Simulation summary

With PBEsol+SOC, we obtain for Ge2NpRh2 (space group I4/mmm, #139) (under uniaxial strain of +4.5% in the [001] direction) a density of states within about 0.2 eV of the Fermi level of 1.473 states/eV per atom, a largest spin moment on one atom of 3.349 μB and a largest orbital moment on one atom, in size of 3.250 μB.
With GGA-PBEsol, we obtain for Au3Nb (space group Pmmn, #59) a density of states within about 0.2 eV of the Fermi level of 0.373 states/eV per atom, a shear modulus (Hill average) of 66.91 GPa, a Young's modulus (Hill average) of 180.2 GPa, a Poisson's ratio (Hill average) of 0.347, a longitudinal speed of sound in a polycrystal of 4.130 km/s and a transverse speed of sound in a polycrystal of 1.999 km/s.
With HSE06, we obtain for Ni2B (dinickel boride) (space group I4/mcm, #140) a density of states within about 0.2 eV of the Fermi level of 0.368 states/eV per atom.
With LDA (VWN), we obtain for AuCa6Pt2 (space group P-31m, #162) (at the lattice parameters of Sr6Pt2Au) a density of states within about 0.2 eV of the Fermi level of 0.619 states/eV per atom.
Calculations on Co3Ti2Zn (space group R-3m, #166) with BEEF-vdW yield a density of states within about 0.2 eV of the Fermi level of 1.388 states/eV per atom, a shear modulus (Hill average) of 79.54 GPa, a Young's modulus (Hill average) of 206.9 GPa, an elastic constant C11 of 294.9 GPa, an elastic constant C12 of 102.1 GPa and an elastic constant C13 of 118.3 GPa.
With HSE06+D3(BJ), we obtain for Hf3SeTe5 (space group P3m1, #156) a density of states within about 0.2 eV of the Fermi level of 0.136 states/eV per atom.
With r²SCAN, we obtain for AgCu2I4 (space group P-42m, #111) (at a pressure of 1 GPa) a density of states within about 0.2 eV of the Fermi level of 0.733 states/eV per atom.
Calculations on AlGaN2Ti6 (space group Amm2, #38) (at the lattice parameters of Zr6AlGaN2) with GGA-PBEsol yield a density of states within about 0.2 eV of the Fermi level of 0.775 states/eV per atom.
With HSE06, we obtain for Yb2AgAuIn4 (space group Amm2) (remark: doubtful) a density of states within about 0.2 eV of the Fermi level of 0.252 states/eV per atom.
With GGA-PBEsol, we obtain for Sr2LaWO6 (space group C2/m) a density of states within about 0.2 eV of the Fermi level of 0.422 states/eV per atom.
Calculations on Co3GeMn2 (space group P-3m1, #164) (at a pressure of 6 GPa) with r²SCAN+rVV10 yield a density of states within about 0.2 eV of the Fermi level of 0.331 states/eV per atom, a spin polarisation near the Fermi level of 86.11 % and a largest spin moment on one atom of 3.139 μB.
With OFR2, we obtain for FeCo2Si (space group P4/mmm) a density of states within about 0.2 eV of the Fermi level of 0.471 states/eV per atom, a mean Fermi velocity of 3.735 10⁵ m/s, a spin polarisation near the Fermi level of -23.51 % and a largest spin moment on one atom of 2.750 μB. In the lab, FeCo2Si (L2_1 full Heusler, Fm-3m) shows an ordered moment of 2.6 μB (for Fe, 300 K, XMCD at L2).
With HSE06, we obtain for CoRuSc4 (space group I422, #97) (at a pressure of 8 GPa) a density of states within about 0.2 eV of the Fermi level of 0.651 states/eV per atom.
With r²SCAN+rVV10, we obtain for PtV (space group Pm-3m, #221) a density of states within about 0.2 eV of the Fermi level of 1.252 states/eV per atom, a mean Fermi velocity of 3.167 10⁵ m/s, a spin polarisation near the Fermi level of 47.62 % and a largest spin moment on one atom of 2.111 μB.
With rev-vdW-DF2, we obtain for TaS2 (space group R-3m) (-1% uniaxial strain along [11-20]) a density of states within about 0.2 eV of the Fermi level of 0.494 states/eV per atom, a mean Fermi velocity of 5.261 10⁵ m/s, an energy relative to the unstrained cell of 1.060 meV/atom and a uniaxial stress, positive in tension of -1.629 GPa.
With HISS, we obtain for Al3Fe5 (space group Cmmm, #65) (under uniaxial strain of +0.75% in the [001] direction) (remark: doubtful: the cells may be in different spin or electronic states, so their differences needn't come from the stated change) a density of states within about 0.2 eV of the Fermi level of 0.223 states/eV per atom, a spin polarisation near the Fermi level of 13.53 % and a largest spin moment on one atom of 2.873 μB.